Mg₃O₂S (space group Pmc2₁, orthorhombic)
functional: r2SCAN+rVV10
volume: 13.7 Å³/atom

VAu₄ (space group I4/m, tetragonal)
functional: r2SCAN
largest atomic moment: 2.39 μB
magnetisation: 0.00 T
size of the spin polarisation at Fermi level: 0.00 %
lead of parallel spins over the best other order: -80 meV per magnetic atom
observed: ordered moment 1 μB (for V, pulsed-field magnetization), saturation moment per atom 0.2013 μB (pulsed-field magnetization)